{"formula": "TiSnO4", "sg": "P2/c, #13", "xc": "r2SCAN meta-GGA", "calculated minimum vertical gap between the valence and conduction bands [eV]": 3.34}
{"formula": "spinel magnesium thioaluminate", "xc": "r2SCAN meta-GGA", "calculated VBM–CBM gap [eV]": 3.0, "measured": "MgAl2S4 (Pnma): band gap = 4.14 eV (single crystal, 300 K, optical energy gap)"}
{"formula": "CaHfO3 (calcium hafnium oxide)", "sg": "Cmcm, #63", "xc": "r2SCAN meta-GGA", "volume per atom [Å³/atom]": 12}
{"formula": "Zr5NiBi3", "sg": "P63/mcm", "xc": "a learned potential, at 300 K with vibrations, on a structure that the potential relaxed and DFT didn't", "V(300 K) from an ML potential including phonons [Å³/atom]": 21.42}
{"formula": "SrCa2O2(O2)", "sg": "I4/mmm, #139", "xc": "r2SCAN meta-GGA", "crystal density [g cm⁻³]": 3.90, "energy of cohesion [eV/atom]": 5.15}
{"formula": "LiAlH4", "sg": "Cmmm", "xc": "r2SCAN+rVV10", "ΔEf [eV/atom]": -0.2, "measured": "LiAlH4 (P21/c): formation enthalpy = -116.3 kJ/mol (298.15 K)"}
{"formula": "tetragonal BiOBr", "sg": "P4/nmm", "xc": "r2SCAN, of the electrons alone", "birefringence Δn": 0.369, "optical refractive index": 2.457, "measured": "BiOBr (layered BiOBr, P4/nmm): refractive index = 2.2 (nanostructure, at 1550 nm, in the basal plane, spectral ellipsometry)"}
{"formula": "hexagonal praseodymium trihydroxide", "xc": "r2SCAN meta-GGA", "crystal density [g cm⁻³]": 4.64, "energy above the convex hull of competing phases [meV/atom]": -59, "measured": "density = 4730 kg/m³ (hexagonal)"}
{"formula": "double perovskite tricalcium tungstate", "xc": "r2SCAN meta-GGA", "high-frequency dielectric constant": 4.04, "frequency of the lowest Γ-point optical mode [cm^-1]": 77, "wavenumber of the highest vibrational mode at the Brillouin zone center with TO–LO splitting [cm^-1]": 812, "mean polar phonon frequency [cm^-1]": 141}
{"formula": "CaNd3ON3", "sg": "P4/mmm, #123", "xc": "DFT (PBE)", "volume per atom [Å³/atom]": 17}
{"formula": "BiAuO2", "sg": "R-3m, #166", "xc": "HSE06 hybrid DFT", "calculated VBM–CBM gap [eV]": 1.6}
{"formula": "orthorhombic silicon monophosphide", "xc": "an optimally tuned hybrid", "calculated VBM–CBM gap [eV]": 2.0, "measured": "band gap = 1.71 eV"}
{"formula": "defect chalcopyrite zinc gallium sulfide", "case": "temperature: 300, doping: 19", "xc": "r2SCAN's bands with HSE06's correction to the gap (without spin-orbit coupling)", "calculated bandgap used in the calculation (negative if the bands overlap) [eV]": 3.50}
{"formula": "ordered LiI0.5Br0.5", "sg": "P3m1, #156", "xc": "r2SCAN+D4", "min. optical phonon freq. [cm^-1]": 21, "wavenumber of the highest vibrational mode at the Brillouin zone center with TO–LO splitting [cm^-1]": 368, "combined spectral width of the hyperbolic regions [cm^-1]": 91, "lowest polar phonon frequency [cm^-1]": 21}
{"formula": "NaY3SiS7", "sg": "P63", "xc": "r2SCAN with independent particles and HSE06's gap, at 589 nm", "refractive-index anisotropy Δn at 589 nm (when below the direct energy gap)": 0.022, "n at 589 nm (for ħω < direct Eg)": 2.59}
{"formula": "SrLaNi3CuP4", "sg": "Pmm2", "xc": "r2SCAN meta-GGA", "crystal density [g cm⁻³]": 6.25, "energy above the convex hull of competing phases [meV/atom]": 45, "energy of cohesion [eV/atom]": 4.60, "density of states at the Fermi energy [per eV per atom]": 0.34}